DFT results

Compound; Space group; Case; experiment; Functional; Remark; Electron effective mass [electron masses]
HgCs2I4; P21, no. 4; -; -; GGA-PBEsol; -; 0.42
orthorhombic MgSiN2; Pna21; +2% biaxial strain in the (010) plane; -; r²SCAN; -; 0.35
LuBe2N2Cl; P-6m2, no. 187; -; -; GGA-PBE; -; 0.91
Cr3FeO6; R3; -; -; PBEsol+U; doubtful; 6.42
K2NiF4-type ZrSr2O4; -; -2.4% uniaxial strain parallel to [001]; -; LDA; doubtful; 0.50
Cu2CsBr3; Cmcm, no. 63; -; -; revTPSS; -; 0.33
YNbO4; P-421m; -; -; PW91; -; 1.36
ordered Sc0.5In0.5N; P3m1, no. 156; -; -; LDA; -; 0.53
SnSi3O8; C2; on the lattice of GeSi3O8; -; GGA-PBE; -; 0.75
AlBN2; P-4m2, no. 115; -; -; LDA (VWN); -; 0.43
RbCs5Br6; P2/m, no. 10; -; -; WC; -; 0.30
PX-phase TiPbO3; -; +1.5% (001) biaxial strain, out-of-plane dimension fixed; -; GGA-PBE; -; 1.08
Sn2HfGeO8; Imm2, no. 44; -; -; GGA-PBEsol; -; 0.24
LaYNb2O8; I-4; on the lattice of LaScNb2O8; -; GGA-PBE; doubtful; 3.61
LiNbO3-type TiNiO3; -; -; -; r²SCAN; -; 2.87
orthorhombic GeS; -; -; -; rev-vdW-DF2; -; 0.26
TiZrPb2O6; P4mm, no. 99; (001) biaxial strain, ε = +1.6%; -; GGA-PBEsol; doubtful; 0.84
zinc blende GaN; F-43m, no. 216; (110) biaxial strain, ε = +2%; unstrained GaN (zincblende, F-43m): electron mass 0.15 m_e; rev-vdW-DF2; -; 0.12
ordered Ti0.5Zr0.5S2; P3m1, no. 156; +0.75% uniaxial strain parallel to [11-20]; -; WC; doubtful: the gap is so narrow that the bands may be inverted; 0.97
Li2HfMoO6; R3; -; -; GGA-PBEsol; doubtful; 1.31
In2Zn2CdO6; R3m, no. 160; (11-20) biaxial strain, ε = -0.8%; -; GGA-PBEsol; -; 0.12
Hf2SnSiO8; I-4m2; -; -; GGA-PBEsol; -; 0.54
W2Mo2Se3Te5; P3m1; -; -; rev-vdW-DF2; doubtful; 0.57
B2 CsI; -; -; electron mass 0.42 m_e (CsCl type, band mass, not polaron mass); GGA-PBE; -; 0.29
ZnSnO2; P4mm, no. 99; -; -; PBE+D3; doubtful; 0.32
WZ InP; -; -; InP (P63mc): electron mass 0.078 m_e (nanostructure, along c, magneto-photoluminescence up to 29 T); r²SCAN; -; 0.08
PbCd3Se2Te2; Pm; -; -; GGA-PBE; -; 0.29
MgLa2TiO6; P21/c; +1.5% shear strain between [010] and [100]; -; LDA; -; 2.09
Al2InY2N5; R3m, no. 160; -; -; GGA-PBE; -; 0.37
ilmenite-type MgSnO3; R-3; -; -; GGA-PBEsol; -; 0.29
ZrSiO4; I41/amd, no. 141; -; -; GGA-PBEsol; doubtful; 7.52
TiZr2HfO8; P2/m, no. 10; -; -; rSCAN; -; 1.45